Computed values

With r2SCAN, we obtain for La6UO12 (#148) a volume per atom of 16.7 A^3/atom. Experimentally, it has a volume of 16.62 Å³/atom (diffraction).